MoPdV2 [P4/mmm]
functional: vdW-DF2
density of states within about 0.2 eV of the Fermi level: 1.345 states/eV per atom
mean Fermi velocity: 2.513 10⁵ m/s

PdAu2Zn2 [R-3m], at 4.5 GPa
functional: MS0
volume: 14.6 Å³ per atom

Co4IrSc [F-43m]
functional: PBEsol
volume: 12.3 Å³ per atom

MoNbTaW [P4mm]
functional: r²SCAN
phonon-limited resistivity at 300 K: 5.1 μΩ cm

AgCuMgZr [F-43m]
functional: r²SCAN
phonon-limited resistivity at 300 K: 19.5 μΩ cm

2H-AsGa
functional: PET-OMAD-S (machine-learned potential)
highest zone-centre vibration of the computed cell: 256.6 cm⁻¹

O4Rb2SbTl [Imm2]
functional: mBEEF
electron effective mass: 0.77 electron masses

As3KMg4 [P4/mmm]
functional: AM05
hole mass (harmonic mean over directions): 0.616 m_e
shear modulus (Hill average): 12.14 GPa
Young's modulus (Hill average): 31.66 GPa
elastic constant C11: 81.59 GPa
elastic constant C12: 13.24 GPa

Au2RuY3 [P4/mmm]
functional: PBEsol
phonon-limited resistivity at 300 K: 18.7 μΩ cm

NbPd2 [Immm]
functional: GAM
density of states within about 0.2 eV of the Fermi level: 0.675 states/eV per atom
mean Fermi velocity: 4.844 10⁵ m/s
Drude plasma energy (mean over directions): 5.299 eV
resistivity times mean free path, ρλ (mean over directions): 9.361 10⁻¹⁶ Ω m²

CaSb2Sr2 [P-3m1]
functional: vdW-DF3-opt1
electron effective mass: 0.40 electron masses

AgIn2PSe2 [I-4m2], biaxial ε_∥ = -0.5%, (001) plane
functional: PET-MAD-S 1.6 (machine-learned potential)
remark: without LO-TO splitting
highest zone-center phonon: 312 cm⁻¹

Mo2PtTi2 [I4/mmm]
functional: r²SCAN
formation energy: -0.56 eV per atom

FInMoO4 [C2/m], uniaxially strained by +1.5% along [001]
functional: PBEsol
volume: 17.6 Å³ per atom

CuIrZr [Cmcm]
functional: LDA
formation energy: -0.57 eV per atom

HfAuAl [P63/mmc]
functional: HSE12
volume: 18.0 Å³ per atom

ScYZn4 [C2/m], keeping the YScAg4 lattice
functional: PET-OMat-S (machine-learned potential)
remark: without LO-TO splitting
highest zone-center phonon: 182 cm⁻¹

PtS3Se5Sn2W [Pm]
functional: optPBE-vdW
remark: doubtful: the cell and its end members may not have kept one structure
energy of mixing from Sn2Pt2S3Se5 and Sn2W2S3Se5 in the Pm structure: 48.97 meV/atom

As3P5Ta4 [P1]
functional: SCAN+rVV10
formation energy: -0.62 eV per atom

Rb2AuH5 [I4mm], +2.4% biaxial strain in the (001) plane
functional: r²SCAN
energy relative to the unstrained cell: 1.509 meV/atom
mean in-plane stress, positive in tension: 0.501 GPa

AsLaRh [I41md]
functional: r²SCAN
volume: 22.0 Å³ per atom
experiment: volume = 21.84 Å³/atom (diffraction)

BaS3Sn2 [I4/mmm]
functional: PBEsol
extinction coefficient at 193 nm: 1.833

Mo3Nb2 [R-3m], under 2 GPa
functional: HSE06
calculated band gap: 0.00 eV

AlSnTa [Imma]
functional: PBEsol
remark: doubtful: the cell and its end members may not have kept one structure
energy of mixing from TaSn2 and TaAl2 in the I4/mcm structure: 41.79 meV/atom